* BiMg2HfO6 in R3: hybrid DFT (HSE06) highest O on-site moment magnitude within atom-centered spheres 0.19 μ_B, highest Bi on-site moment magnitude within atom-centered spheres 0.12 μ_B
* Ni4Al in Imma: DFT (r2SCAN) Bader volume averaged over Ni sites 12.4 Å3, Bader volume averaged over Al sites 5.3 Å3
* Na3Tl2I5 in R-3m: r2SCAN+rVV10 avg. Bader charge (Na) 0.87 e, avg. Bader charge (Tl) 0.59 e, avg. Bader charge (I) -0.76 e
* NaYCd2O4 in I4/mmm: DFT (r2SCAN) minimum Y–O interatomic distance 2.27 Å, minimum Na–O interatomic distance 2.33 Å, minimum Cd–O interatomic distance 2.34 Å
* Cs3Ag2PuBr9 in P-3m1: r2SCAN+U Drude plasma frequency 0.76 eV, RMS Fermi velocity 1.63 ×10⁵ m/s, resistivity–mean free path product (ρλ) 151 ×10⁻¹⁶ Ω m², smallest principal plasma frequency 0.65 eV, highest plasma frequency ω_p in any direction 0.81 eV, ρ × λ (best axis) 137 ×10⁻¹⁶ Ω m²
* Ba2Au3ZnIn4 in P-4m2: DFT (r2SCAN) absorption cross section per unit volume of a small sphere in water from 400 to 700 nm 24 μm²/μm³, absorption cross section per unit volume of a small sphere in water from 700 to 1350 nm 5.4 μm²/μm³
* C15H10F2O in P-1: r2SCAN+rVV10 elastic modulus c44 3.2 GPa, elastic modulus c55 8.9 GPa, elastic modulus c66 3.7 GPa, elastic modulus c14 1.2 GPa, elastic modulus c15 2.9 GPa, elastic modulus c16 4.7 GPa
* La2MoO6 in I41/acd: GW (G0W0@r2SCAN) calculated electronic band gap 4.77 eV [experimental value: optical gap = 3.65 eV (at an unstated temperature, by reflection spectroscopy, on a powder)]